Computed values

PBEsol gives BAl4As4Sb (I-4m2) a ΔH_f of -0.12 eV per atom.
MACE-MPA-0 (machine-learned potential) gives Cu3Nb (Pm-3m) a ΔH_f of 0.32 eV per atom.
LDA gives Cu3Te6BrCl2 (P1) (remark: doubtful: it includes the strain energy of another functional's geometry) a ΔH_f of -0.20 eV per atom.
r²SCAN predicts that SnCdPb4S6 (P2/m) (remark: doubtful: it includes the strain energy of another functional's geometry) has a ΔH_f of -0.63 eV per atom.
PBEsol gives Ba2PbRu3O9 (R-3m) a ΔH_f of -1.63 eV per atom.
PBEsol+D3(BJ) gives HgBaGe (P63/mmc) (remark: doubtful: it includes the strain energy of another functional's geometry) a ΔH_f of -0.57 eV per atom.
PET-OMat-S (machine-learned potential) gives AlKSeTe (P21) a ΔH_f of -0.95 eV per atom.
LDA predicts that Al4RuNi2 (R3m) (remark: doubtful: it includes the strain energy of another functional's geometry) has a ΔH_f of -0.21 eV per atom.
PBEsol gives TaCs4Sb3N8 (P-4) a ΔH_f of -0.11 eV per atom.
MS-PBEl gives CoReGe (P-62m) (remark: doubtful: it includes the strain energy of another functional's geometry) a ΔH_f of 0.05 eV per atom.
r²SCAN gives K5CuAs2 (R-3m) a ΔH_f of -0.46 eV per atom.
LDA predicts that RuCr3Nb2Mn2 (Pmmm) (remark: doubtful: it includes the strain energy of another functional's geometry) has a ΔH_f of 0.12 eV per atom.
r²SCAN+rVV10 predicts that Mo4Se3Te5 (Cm) has a ΔH_f of -0.46 eV per atom.
PBEsol gives Pu4BiAs3 (Pm-3m) a ΔH_f of -0.89 eV per atom.
r²SCAN predicts that ReRbCsO4 (I-4) has a ΔH_f of -1.83 eV per atom.
r²SCAN predicts that Sn3NiEu (I4mm) (remark: doubtful: it includes the strain energy of another functional's geometry) has a ΔH_f of -0.46 eV per atom.
HSE06 predicts that Fe5Ni6Al (Immm) (remark: doubtful: it includes the strain energy of another functional's geometry) has a ΔH_f of -0.22 eV per atom.
r²SCAN predicts that In2AlN2P (P3m1) has a ΔH_f of -0.33 eV per atom.
LDA gives Cu8Pt (I4/mmm) (remark: doubtful: it includes the strain energy of another functional's geometry) a ΔH_f of -0.04 eV per atom.
WC predicts that V2AgScO7 (C2) (remark: doubtful: it includes the strain energy of another functional's geometry) has a ΔH_f of -2.33 eV per atom.
TM gives TiSc2P3 (P-3m1) (remark: doubtful: it includes the strain energy of another functional's geometry) a ΔH_f of -1.41 eV per atom.
rSCAN predicts that Tl2GeClBr3 (Immm) has a ΔH_f of -0.93 eV per atom.
vdW-DF-cx predicts that Cd2GeTe4 (I-42m) (remark: doubtful: it includes the strain energy of another functional's geometry) has a ΔH_f of -0.16 eV per atom.
OFR2 gives HfLiNaF6 (P312) a ΔH_f of -3.42 eV per atom.
HSE06 gives Zr6AlGa2N3 (C2/m) a ΔH_f of -1.19 eV per atom.
PBEsol gives Pb3HgS3Se (Pmmm) a ΔH_f of -0.39 eV per atom.
PET-MAD-S 1.6+D3(BJ) (machine-learned potential) gives Au2KAs (Cmcm) a ΔH_f of -0.37 eV per atom.
PBEsol gives Zr3C (P6322) a ΔH_f of -0.41 eV per atom.
optB88-vdW gives GaIn4Sc5 (P4/mmm) (remark: doubtful: it includes the strain energy of another functional's geometry) a ΔH_f of -0.47 eV per atom.
vdW-DF2 gives MnPt6Co4Fe (Pmm2) (remark: doubtful: it includes the strain energy of another functional's geometry) a ΔH_f of 0.02 eV per atom.
LDA predicts that GaNbTiC (Pm) (remark: doubtful: it includes the strain energy of another functional's geometry) has a ΔH_f of -0.73 eV per atom.
PBEsol predicts that L12 triiron aluminide has a ΔH_f of -0.18 eV per atom. Experiment gives Fe3Al (Fm-3m) a formation enthalpy of -78 kJ/mol (assessed experimental data).